| Compound | Space group | System | Functional | Remark | Calculated VBM–CBM gap [eV] | experimental value |
|---|---|---|---|---|---|---|
| monoclinic PtPdAuCd | P2/m, #10 | +3% biaxial strain in the (001) plane, other dimensions held | GGA-PBEsol | - | 0.0 | - |
| monoclinic K₂SnGeBr₆ | Pm, #6 | on the lattice of K2SnGeCl6 | HSE06@PBE | - | 3.1 | - |
| FeCoNi2 | Pmma | - | GGA-PBEsol | - | 0.0 | - |
| tetragonal CPb₃ | P4̄m2, #115 | +3% biaxial strain in the (001) plane | GGA-PBE | - | 0.0 | - |
| trigonal SnPt₂S₆ | P3̄1m, #162 | +2% biaxial strain in the (0001) plane, other dimensions held | HSE06@PBE | - | 1.4 | - |
| rhombohedral SiSn | R3̄m, #166 | +1% biaxial strain in the (11-20) plane | GW (G0W0@PBE) | - | 0.6 | - |
| cubic BaCl₂ | - | +1% uniaxial strain along [001] | GW (G0W0@PBE) | - | 7.8 | - |
| cubic Ca₃CTe | Pm3̄m, #221 | -1.5% uniaxial strain along [001] | PBE0 | - | 0.0 | - |
| rhombohedral MgGeN₂ | R3m, #160 | - | PBE0@PBE | - | 2.1 | MgGeN2 (Pna21): band gap 4.28 eV (film, optical transmittance) |
| SnO | Pmn21 | +1% biaxial strain in the (010) plane | HSE06@PBE | - | 2.0 | unstrained SnO (P4/nmm): band gap 0.7 eV (indirect, optical absorption) |
| tetragonal TaNbRu₂ | P4mm, #99 | +3% biaxial strain in the (110) plane | r²SCAN+D3(BJ)-ATM | - | 0.0 | - |
| rhombohedral HfNbCN | R3m, #160 | -0.5% uniaxial strain along [0001] | GGA-PBE | - | 0.0 | - |
| tetragonal ScInAlN₃ | I4mm, #107 | +1% biaxial strain in the (001) plane | mBJ | - | 1.7 | - |
| monoclinic TaNbO₅ | Pm, #6 | -1.2% biaxial strain in the (001) plane | HSE | - | 3.5 | - |
| triclinic CsTlAs₂F₁₂ | P1̄, #2 | - | HSE06@PBE | - | 6.2 | - |
| trigonal Hg₃S₂Se | P3m1, #156 | at 3 GPa | vdW-DF | - | 0.0 | - |
| monoclinic GeSi₃O₈ | C2/m, #12 | - | HSE06@PBE | - | 6.2 | - |
| monoclinic SnWO₅ | Pm, #6 | - | GGA-PBE | - | 0.5 | - |
| wurtzite CdO | - | - | HSEsol | - | 1.0 | CdO (Fm-3m): optical gap 2.2 eV |
| beta-quartz SiO₂ | - | -1.2% biaxial strain in the (10-10) plane | GLLB-SC | - | 9.9 | SiO2 (P3221): optical gap 8.5 eV (the onset of absorption, not the exciton's peak, at 80 K, by optical absorption, on a single crystal) |
| orthorhombic MgZnO₂ | Pmmn, #59 | +1% biaxial strain in the (010) plane | HSE06@PBE | - | 4.2 | Mg0.5Zn0.5O (alloy): band gap 4.5 eV (film) |
| rhombohedral Sr₂NF | R3̄m, #166 | - | HSE06@PBE | - | 2.5 | - |
| Cu2InGaO4 | P-3m1 | +2% uniaxial strain along [0001] | HSE | - | 1.7 | - |
| rhombohedral InGaSe₂ | R3m, #160 | +4.5% uniaxial strain along [1-100], other dimensions held | PBE0@PBE | doubtful: a single step from semilocal orbitals may not be sound here | 1.0 | - |
| wurtzite GaAs | P6₃mc, #186 | - | r²SCAN | - | 1.0 | GaAs (sphalerite, F-43m): band gap 1.43 eV (at Γ) |
| GeSi3C4 | P3m1 | on the lattice of PbSi3C4 | HSEsol | - | 2.8 | - |
| NaBiTi2O6 | R3 | - | HSE | - | 4.1 | Bi0.5Na0.5TiO3 (rhombohedral perovskite, R3c): band gap 3.3 eV |
| In3GaSe2S2 | P3m1 | -3.6% biaxial strain in the (0001) plane | r²SCANh | - | 2.2 | - |
| Au3CuSn4 | P2/m | +3% uniaxial strain along [001], other dimensions held | GGA-PBEsol | - | 0.0 | - |
| In2GaAl3N6 | P31m | P31m order with 67% unlike pairs | HSE | - | 2.6 | - |
| BaPbTi2O6 | Amm2 | - | HSE | - | 3.5 | - |
| tetragonal CdIn₂Te₄ | I4̄, #82 | on the lattice of CdGa2Te4 | PBE0@PBE | - | 2.0 | unstrained CdIn2Te4 (I-4): band gap 1.2 eV (295 K, photocurrent spectroscopy) |